Formula & Space group & Case & Functional & V/N [Å3/atom] & expt. \\
\hline
ordered Si$_{0.5}$Sn$_{0.5}$ & Pm-3m, No. 221 & - & GFN1-xTB (tight binding) & 17.2 & - \\
Hg4SeTe3 & R3m & -1.5% biaxial strain in the (0001) plane & Stillinger-Weber (force field) & 31.7 & - \\
C7 Si6 Sn1 & R3m, No. 160 & - & PET-MAD-S 1.6+D3(BJ) (machine-learned potential) & 11.0 & - \\
rhodium & Fm-3m, No. 225 & - & SCAN & 13.6 & volume = 13.75 Å³/atom (diffraction) \\
InGaAlN3 & Cc & - & PET-OMAD-S (machine-learned potential) & 12.3 & - \\
ScGaMgO4 & R3m & - & MACE-MPA-0 (machine-learned potential) & 11.6 & - \\
Nb2 O5 Rb1 & Cmmm, No. 65 & -1.5% biaxial strain parallel to (001) & GGA-PBEsol & 12.2 & - \\
NbWCN & Pmm2 & - & SevenNet-l3i5 (machine-learned potential) & 10.9 & - \\
ordered In$_{0.8}$Al$_{0.2}$P & Cm, No. 8 & uniaxial strain ε = -0.75% along [010] & PET-MAD-S 1.6 (machine-learned potential) & 24.5 & - \\
cobalt(II) selenide & P6$_{3}$/mmc, No. 194 & 3 GPa & GGA-PBEsol & 13.7 & CoSe (P63/mmc) at ambient pressure: volume = 15.12 Å³/atom (diffraction) \\
Pb6O & P-31c & -2% biaxial strain in the (0001) plane & GGA-PBE & 28.6 & - \\
ordered W$_{0.5}$Mo$_{0.5}$Co$_{3}$ & P-6m2, No. 187 & uniaxial strain ε = +3% along [11-20] & GGA-PBE & 11.7 & - \\